Simulation summary

| compound | symmetry | case | theory | result | measured |
|---|---|---|---|---|---|
| intermetallic CoBe2Al4 | #63 | - | r2SCAN | D_calc 3.52 g/cm3; cohesive energy of the solid 3.96 eV atom⁻¹; D(E_F) 0.223 per eV per atom | - |
| potassium iron oxide (K3FeO4) | #62 | - | r2SCAN+U | D_calc 2.93 g/cm3; decomposition energy (negative if stable) 3 meV atom⁻¹ | - |
| barium zirconium oxide (Ba4Zr3O10) | #139 | - | r2SCAN | phononic thermal conductivity κ_ph parallel to the crystallographic a axis at 300 K from the BTE at the r2SCAN level 3.54 W m⁻¹ K⁻¹; lattice thermal cond. κ_latt ∥ b (T = 300 K, r2SCAN, Boltzmann eq.) 3.54 W m⁻¹ K⁻¹; c-axis κ_lat at 300 K from first-principles Boltzmann transport (r²SCAN) 2.08 W m⁻¹ K⁻¹; Λ at κ_cum/κ_L = 0.5 (r2SCAN phonon BTE, 300 K) 3.0 nm; r2SCAN-BTE orientationally averaged lattice thermal conductivity at 300 K in the isotopically pure limit 3.06 W m⁻¹ K⁻¹; τ_4ph⁻¹/τ_tot⁻¹ for heat-carrying modes (r2SCAN-BTE, T = 300 K) 18.7 % | - |
| Tl3AsSe3 | #160 | - | r2SCAN+rVV10 | ΔH_f -0.37 eV atom⁻¹ | - |
| barium osmium boride (BaOs4B4) | #86 | - | BEEF-vdW | D_calc 12.88 g/cm3; decomposition energy (negative if stable) 87 meV atom⁻¹; D(E_F) 0.76 per eV per atom | - |
| Cu6As4S9 | #4 | temperature: 300 | r2SCAN+rVV10 | highest principal lattice thermal conductivity (LTC) at 300 K from an r2SCAN phonon BTE calculation 3.20 W m⁻¹ K⁻¹; r2SCAN-BTE orientationally averaged lattice thermal conductivity at 300 K in the isotopically pure limit 3.05 W m⁻¹ K⁻¹; τ_4ph⁻¹/τ_tot⁻¹ for heat-carrying modes (r2SCAN-BTE, T = 300 K) 11.1 %; Λ at κ_cum/κ_L = 0.5 (r2SCAN phonon BTE, 300 K) 84.0 nm; phononic thermal conductivity κ_ph parallel to the crystallographic a axis at 300 K from the BTE at the r2SCAN level 3.14 W m⁻¹ K⁻¹; lattice thermal cond. κ_latt ∥ b (T = 300 K, r2SCAN, Boltzmann eq.) 3.13 W m⁻¹ K⁻¹ | - |
| Zr4TiAlSi2N | #12 | - | r2SCAN | K_0 150 GPa | - |
| RbSbF4 | #40 | - | r2SCAN | net magnetic moment μ 0.00 μB/atom | - |
| magnesium silver boride (Mg2AgB3) | #164 | spin-orbit: if heavy | anisotropic Eliashberg theory in r2SCAN | superconducting transition temperature from anisotropic Eliashberg theory in r2SCAN, including any correction for spin-orbit coupling 36.1 K | - |
| gallium aluminum arsenide (GaAl4As5) | #36 | temperature: 300 | Boltzmann equation in r2SCAN | Tr(κ_L)/3 (r2SCAN, T = 300 K) 37.6 W m⁻¹ K⁻¹; smallest eigenvalue of the κ_L tensor at 300 K (r2SCAN-BTE) 31.72 W m⁻¹ K⁻¹; ratio of maximum to minimum directional lattice thermal conductivity at 300 K from the Boltzmann transport equation with the r2SCAN functional 1.32; mean fractional phonon linewidth at T = 300 K from r²SCAN Boltzmann transport calculations 0.33 %; fraction of the phonon thermal conductivity carried by interband tunneling at 300 K (r2SCAN BTE) 0.63 % | - |
| isoferroplatinum (FePt3) | - | - | r2SCAN | volume per atom 14.7 A^3/atom | volume = 14.42 Å³/atom (diffraction) |
| HfGeSe3 (100) surface | #62 | - | r2SCAN+rVV10 | E_surf 0.25 J/m2 | - |
| Ag2BiNi2(AsO4)3 | #142 | - | r2SCAN+U | volume per atom 12.2 A^3/atom | - |
| YScTe2S2 | #1 | - | r2SCAN | D_calc 4.76 g/cm3; decomposition energy (negative if stable) 108 meV atom⁻¹; cohesive energy of the solid 4.72 eV atom⁻¹ | - |
| magnesium hafnium sulfide (MgHf3S6) | #12 | - | r2SCAN+rVV10 | plasma frequency for light polarized along a 2.72 eV; plasma frequency along the b axis 4.11 eV; c-axis plasma energy ħω_p 3.42 eV; largest principal value of the plasma frequency tensor 4.11 eV | - |
| bismuth molybdenum oxide (Bi2MoO6) | #41 | - | HSE06 | optical dielectric constant 5.21; frequency of the softest optical mode at the Brillouin-zone center 43 cm^-1; highest optical phonon frequency for q → 0 including the nonanalytic term 983 cm^-1 | - |
| intermetallic BaPr3Cu4 | #166 | - | r2SCAN+rVV10 | K_0 33 GPa | - |
| HfW2N4 | Pmc21 | - | r2SCAN | D_calc 12.66 g/cm3; decomposition energy (negative if stable) 54 meV atom⁻¹; cohesive energy of the solid 7.01 eV atom⁻¹ | - |
| ZnIn7Ga2ON9 | Cm | - | r2SCAN with the gap of HSE06, with independent particles | film extinction coefficient at 193 nm 1.13; thin-film refractive index (n) at λ = 193 nm 2.33 | - |
| Ga4SiAs4 | #157 | - | r2SCAN | D_calc 4.98 g/cm3; decomposition energy (negative if stable) 39 meV atom⁻¹ | - |
| Sc7B8O3 | #164 | spin-orbit: if heavy | phonons alone in r2SCAN, at 300 K | resistivity due to electron-phonon scattering at 300 K 23.50 μΩ cm; r2SCAN electron mean free path at 300 K, including any spin-orbit correction 10.2 nm | - |
| intermetallic Mn4GaAl5 | #12 | - | r2SCAN | ΔH_f -0.21 eV atom⁻¹ | - |
| CaIn2S4 | Cccm | - | SCAN | ΔH_f -1.16 eV atom⁻¹ | - |
| tin oxide (Sn3O4) | #135 | temperature: 900, bands: hse06, carriers: holes, doping: 19 | AMSET without the carriers' screening of phonons (r2SCAN's bands fitted to HSE06's, with spin-orbit coupling) | AMSET thermopower at 900 K for 10¹⁹ cm⁻³ hole doping 542 μV/K; (S²σ)_max for hole doping (AMSET, T = 900 K) 4.7 μW/(cm K²); maximum p-type power factor along the best axis at 900 K from AMSET 4.7 μW/(cm K²); AMSET peak σS² along the most favorable axis divided by σS² along the least favorable axis at equal p-type doping and 900 K 1.0; peak p-type ZT at 900 K with an assumed lattice thermal conductivity 0.36 | - |